First-principles data

Q: What does r2SCAN meta-GGA give for Cu1 Si2 Ti2 (C2/m, No. 12)?
A: The magnetization M is 0.00 μ_B/atom.

Q: What does RPBE give for Bi2 Ga1 Se4 (R-3m, No. 166) (remark: on (0001))?
A: The EDL capacitance calculated with the RPBE functional is 11.9 μF/cm² and the PZC (RPBE) is 0.10 V.

Task: estimate the r2SCAN meta-GGA result for Li3 Na1 O4 Si1 (I4/m, No. 87).
Answer: magnetization M 0.00 μ_B/atom

Task: estimate the r2SCAN meta-GGA result for C3 Ca3 Ir1 N3 (P6₃/m, No. 176).
Answer: D_calc 4.03 g/cm3, energy above the lowest-energy combination of other phases 14 meV per atom and E_coh per atom 5.81 eV/atom

Q: What does r2SCAN meta-GGA give for Al2 Ge2 Sr1 (P-3m1, No. 164)?
A: The mean atomic volume is 23.0 Å³/atom.

Q: What does HSE06+D3 give for Li1 Sb1 Sr1 (Pnma, No. 62)?
A: The heat of formation is -1.17 eV/atom.

Task: estimate the r2SCAN+rVV10 result for Ca2 In2 S5 (P-3m1, No. 164).
Answer: magnetization M 0.00 μ_B/atom

Task: estimate the r2SCAN meta-GGA result for Li2CaGeO4 (I-42m).
Answer: mean atomic volume 10.8 Å³/atom
When Li2CaGeO4 (I-42m) is measured, the volume is 10.89 Å³/atom (diffraction).

Q: What does HSE06 hybrid DFT give for kesterite Cu₂BeSnSe₄?
A: The calculated E_g^dir is 1.20 eV and the calculated E_gap with SO coupling is 1.11 eV.

Task: estimate the r2SCAN meta-GGA result for an interstitial Fe atom (Feᵢ) in N4 Zn1 Zr6 (Cmcm, No. 63).
Answer: change in cell volume induced by one extra iron atom 14.8 Å^3 and change in total magnetization of the cell upon insertion of one Fe atom 0.00 μ_B

Task: estimate the the study of doping limits (r2SCAN, against HSE06's band edges) result for alpha-SrCN₂ (Pnma, No. 62).
Answer: VBM-referenced Fermi energy at the hole-doping limit 1.36 eV

Q: What does r2SCAN+rVV10 give for As1 Rb1 Zn1 (P-6m2, No. 187)?
A: The mean atomic volume is 27.8 Å³/atom.

Q: What does r2SCAN meta-GGA give for a neutral vacant Sr site (Vac_Sr) in Au1 In3 Sr1 (I4mm, No. 107)?
A: The net magnetic moment of the vacancy supercell relative to the pristine supercell is 0.00 μ_B.

Q: What does r2SCAN+rVV10 give for P4S6 (P21/c)?
A: The mean atomic volume is 23.5 Å³/atom.

Q: What does r2SCAN meta-GGA give for Cr1 Si1 Zr1 (Pnma, No. 62)?
A: The D_calc is 5.77 g/cm3, the energy above the lowest-energy combination of other phases is 25 meV per atom, the E_coh per atom is 5.25 eV/atom and the N(E_F) is 0.58 per eV per atom.

Q: What does r2SCAN meta-GGA give for Ga1 N1 Zr2 (P6₃/mmc, No. 194)?
A: The G-modulus is 99 GPa and the Young's modulus is 244 GPa.

Task: estimate the r2SCAN meta-GGA result for Er1 Ga1 Pd1 (Pnma, No. 62).
Answer: mean atomic volume 19.0 Å³/atom

Task: estimate the HSEsol result for Cu2 Ga2 S1 Se3 (C2, No. 5).
Answer: calculated E_g 1.59 eV
Experiment gives CuGaS0.5Se1.5 (alloy, I-42d) an optical gap of 1.67 eV (absorption).

Task: estimate the DFT (PBEsol) result for N9 Sc1 Ti9 (P-1, No. 2).
Answer: heat of formation -1.88 eV/atom

Task: estimate the r2SCAN, against HSE06's band edges result for Nb incorporated on the W sublattice (Nb_W) in Cs1 La1 O8 W2 (C2/c, No. 15).
Answer: defect donor level below the conduction band edge 3.96 eV, min(E_T − E_V, E_C − E_T) for the deepest defect level 1.30 eV, acceptor ionization energy ΔE_A from the valence band edge 1.30 eV, classical capture barrier 2.93 eV and photon energy at the acceptor emission maximum 3.24 eV

Task: estimate the HSE06 hybrid DFT result for Bi2 Mg1 O5 (Pbca, No. 61).
Answer: calculated E_g^dir 1.82 eV, calculated E_gap with SO coupling 1.81 eV, D_calc 7.82 g/cm3 and energy above the lowest-energy combination of other phases 44 meV per atom

Task: estimate the HSE06 hybrid DFT result for Cs1 Cu1 Mg1 S2 (Cmme, No. 67).
Answer: calculated E_g 3.42 eV

Task: estimate the r2SCAN meta-GGA result for O17 Sc4 Si5 Sr1 (P2₁/m, No. 11).
Answer: mean atomic volume 11.8 Å³/atom

Q: What does r2SCAN meta-GGA give for the (112) surface of PrGa2Al2 (I4/mmm)?
A: The electron work function is 3.99 eV.

Q: What does r2SCAN meta-GGA give for Ca1 F6 Pd1 (R-3, No. 148)?
A: The magnetization M is 0.00 μ_B/atom.

Q: What does r2SCAN meta-GGA give for Co5 Ir2 (C2/m, No. 12)?
A: The magnetization M is 1.66 μ_B/atom.

Q: What does r2SCAN meta-GGA give for a neutral Ti vacancy in Ti3SnO8 (Cmmm) (Ti-rich)?
A: The E_form is 14.20 eV.

Q: What does HSE06 hybrid DFT give for As2 O9 Zn4 (P2₁/c, No. 14)?
A: The calculated E_g is 3.81 eV.

Q: What does r2SCAN+rVV10 give for the (10-11) LiGaGe-type LiBeSb surface?
A: The surface energy per unit area is 0.85 J m-2.

Task: estimate the r2SCAN meta-GGA result for Hf1 Sb1 Sc1 (I4/mmm, No. 139).
Answer: magnetization M 0.00 μ_B/atom

Task: estimate the r2SCAN meta-GGA result for La5 N1 O2 S4 (C2/m, No. 12).
Answer: heat of formation -2.81 eV/atom

Task: estimate the r2SCAN+U result for the (100) Mo1 O3 Y1 surface (Pnma, No. 62) (on: cation) (remark: with the H2O split).
Answer: E_ads(H₂O) on a metal or metalloid ion -2.59 eV